First-principles data

When La2Ti2O7 (P21) is measured, the optical gap is 4.05 eV (from a Tauc plot, at an unstated temperature, by diffuse reflectance, on a powder). hybrid DFT (HSE06) gives La2Ti2O7 (space group P21) a theoretical band gap E_g of 4.57 eV.
When HoPO4 (I41/amd) is measured, the highest zone-centre phonon is 1055 cm⁻¹ (295 K, micro-Raman). revTPSS predicts that xenotime HoPO4 (remark: without LO-TO splitting) has a highest phonon wavenumber at q = 0 (without LO–TO splitting) of 1039 1/cm.